Calculated properties

ZnCoF4 (Cmmm) by PBEsol+U -> largest spin moment on one atom 2.785 μB
W3MoSe8 (Imm2), -1% biaxial strain in the (001) plane by GFN1-xTB (tight binding) -> hole mass (harmonic mean over directions) 0.700 m_e, energy relative to the unstrained cell 1.587 meV/atom, mean in-plane stress, positive in tension -1.373 GPa
selenium monosulfide (SeS) (P1), P1 order with 33% unlike pairs by PBEsol+D3 -> calculated smallest direct gap 0.712 eV
HfSn2SiO8 (Cmm2), -1.5% uniaxial strain along [010] by PBEsol -> electron effective mass 0.32 m_e
hexagonal diamond Si (P63/mmc), -0.5% biaxial strain in the (10-10) plane by LDA -> energy relative to the unstrained cell 0.697 meV/atom, mean in-plane stress, positive in tension -1.145 GPa
hcp Pd (P63/mmc) by GFN1-xTB (tight binding) -> volume 15.9 Å³/atom [experiment: Pd (Fm-3m): volume = 14.75 Å³/atom (diffraction)]
Ca3ScMnO6 (C2/c) by r2SCAN -> largest spin moment on one atom 3.630 μB
BiSbSe3 (C2/m) by PBE+D3(BJ) -> volume 26.8 Å³/atom
SiSBr2 (C2/m) by rVV10 -> volume 26.6 Å³/atom
Ni2TlAl (P4/mmm) by PW91 -> calculated band gap 0.00 eV
Sc2Mn2N3Cl3 (P-6m2) by r2SCAN -> magnetic moment 0.70 μB/atom
CdHgSSe (P3m1) by PBE -> lowest optical phonon at the zone centre (negative if imaginary) 27.91 cm⁻¹
zinc-blende boron phosphide by TASK -> hole mass (harmonic mean over directions) 0.229 m_e
PtZrSnSe6, sheet by PBEsol -> ionization potential 5.68 eV
MoCoSi (Amm2), +1.5% uniaxial strain along [001], other dimensions held by WC -> calculated band gap 0.00 eV
BaCaHf2O6 (P4/mmm), at 9 GPa by PBE -> lattice constant a 5.787 Å, lattice constant c 4.087 Å, density 7.649 g/cm³, mean distance to the nearest neighbour 2.211 Å, shortest distance from O to its first shell of neighbours 2.043 Å, longest distance from O to its first shell of neighbours 2.046 Å